DFT results

Formula	Symmetry	Case	observed	Method	Result
CaHBr	P4/nmm	-	volume = 19.62 Å³/atom (diffraction)	PBE+D3(BJ)	cell volume per atom 19 A^3/atom
Pb2SSe	R-3m	(11-20) surface, 8.5 Å film	-	HSE06@PBE	electron affinity 3.3 eV